In2SiTe (space group I-42d) by HSE06+D3 -> cell volume per atom 30.5 Å³/atom
CeHf$_{3}$O$_{8}$ (space group P1) by DFT (r2SCAN) -> cell volume per atom 11.8 Å³/atom
ZnInPSe (space group R3m) by r²SCAN+rVV10 -> cell volume per atom 24.1 Å³/atom
Ba$_{3}$MnNb$_{2}$O$_{9}$ (space group P-3m1) by DFT (r2SCAN) -> cell volume per atom 14.0 Å³/atom [experiment: volume 13.93 Å³/atom (diffraction)]
ordered As$_{2}$Se$_{1.5}$S$_{1.5}$ (space group Pmc2$_{1}$) by HSE06+D3 -> cell volume per atom 21.3 Å³/atom
RbLa$_{2}$CuS$_{4}$ (space group Cmcm) by DFT (r2SCAN) -> cell volume per atom 26.5 Å³/atom
MgIn$_{2}$O$_{4}$ (space group Pnma) by DFT (r2SCAN) -> cell volume per atom 11.8 Å³/atom
MoAlGe (space group P3$_{2}$12) by DFT (r2SCAN) -> cell volume per atom 14.9 Å³/atom
Ti3W2MoB4 (space group Amm2) by DFT (r2SCAN) -> cell volume per atom 11.3 Å³/atom
AgCuHgSiS4 (space group Pc) by DFT (r2SCAN) -> cell volume per atom 20.7 Å³/atom
Rh$_{2}$UO$_{6}$ (space group P4$_{2}$/mnm) by DFT (r2SCAN) -> cell volume per atom 11.8 Å³/atom
orthorhombic barium thulium copper oxide Ba2TmCu3O7 (space group Pmmm) by DFT (r2SCAN) -> cell volume per atom 13.1 Å³/atom
Cd$_{3}$PI$_{3}$ (space group Pm) by r²SCANh -> cell volume per atom 36.6 Å³/atom
LaHg2Bi (space group P4/mmm) by DFT-PBEsol -> cell volume per atom 26.8 Å³/atom
Mg$_{3}$TeO$_{6}$ (space group R-3) by r²SCAN+rVV10 -> cell volume per atom 10.9 Å³/atom
Ge$_{2}$S$_{3}$ (space group C2) by r²SCAN+D4 -> cell volume per atom 25.1 Å³/atom
Sb$_{2}$TeS$_{2}$ (space group C2/m) by r²SCAN+rVV10 -> cell volume per atom 29.0 Å³/atom
ZrVGe (space group I4/mmm) by DFT (r2SCAN) -> cell volume per atom 17.1 Å³/atom
defect chalcopyrite CdAl$_{2}$Se$_{4}$ (space group I-4) by DFT (r2SCAN) -> cell volume per atom 26.1 Å³/atom [experiment: volume 25.20 Å³/atom (diffraction)]
PbMgF$_{4}$ (space group Cmc2$_{1}$) by PBE0 -> cell volume per atom 13.8 Å³/atom
K$_{2}$Ag$_{5}$In$_{4}$ (space group Fmmm) by DFT (r2SCAN) -> cell volume per atom 25.6 Å³/atom
Ba3NiO5 (space group I4/mcm) by DFT (r2SCAN) -> cell volume per atom 17.0 Å³/atom
Sn$_{3}$Te$_{4}$ (space group Pm-3m) by r²SCAN+rVV10 -> cell volume per atom 32.6 Å³/atom
ScZrRhSi$_{2}$ (space group C2/m) by DFT (r2SCAN) -> cell volume per atom 16.8 Å³/atom